Simulation summary

DFT-LDA gives tetragonal Al2AgSe4 (space group P-42m) a DOS within ~0.2 eV of EF of 0.473 states/eV per atom, a modulus of rigidity (Hill average) of 15.03 GPa, a Hill Young's modulus EH of 40.49 GPa, an elastic constant C11 of 61.95 GPa, an elastic constant C12 of 47.75 GPa and an elastic constant C13 of 29.81 GPa.
DFT-LDA gives rhombohedral SnFe4Hf3 (space group R-3m) (lattice fixed to that of Hf3Fe4Al) a calculated band gap of 0.0 eV.
r2SCAN meta-GGA predicts that Cu3AuS2 (space group R32) (+4.5% uniaxial strain along [0001], other dimensions held) has a calculated minimum direct energy gap of 1.514 eV.
SevenNet-l3i5 (machine-learned potential) predicts that rhombohedral MgO (space group R3m) has an average volume per atom of 12 Å3/atom. In experiments on MgO (Fm-3m), the volume is 9.34 Å³/atom (diffraction).
DFT (PBEsol) predicts that CrCuNi2 (space group F222) has an E_form of 0.1 eV atom⁻¹.
r2SCAN meta-GGA predicts that orthorhombic VMg2O3 (space group Immm) has an E_form of -2.8 eV atom⁻¹.
AM05 gives tetragonal ZnSr4O5 (space group I4) an effective mass of electrons of 0.35 m_0.
r2SCAN meta-GGA gives hexagonal AlYCO (space group P63mc) a direction-averaged hole mass mh (harmonic mean) of 0.627 m_0 and an optical transition energy (median) of 5.938 eV.
r2SCAN-L predicts that hexagonal GaMo4GeC2 (space group P-6m2) has an E_form of -0.1 eV atom⁻¹.
PET-OMat-S (machine-learned potential) gives rhombohedral InHoSe2 (space group R-3m) (remark: without LO-TO splitting) a top zone-centre optical mode of 157 cm⁻¹.
r2SCAN meta-GGA gives trigonal Ga3B3As4Bi2 (space group P3m1) an E_form of 0.1 eV atom⁻¹.
HSE06 hybrid DFT gives monoclinic Al3BNP3 (space group Cm) (under biaxial strain of +2% in the (010) plane, other dimensions fixed) a calculated minimum direct energy gap of 0.751 eV and an optical transition energy (median) of 5.694 eV.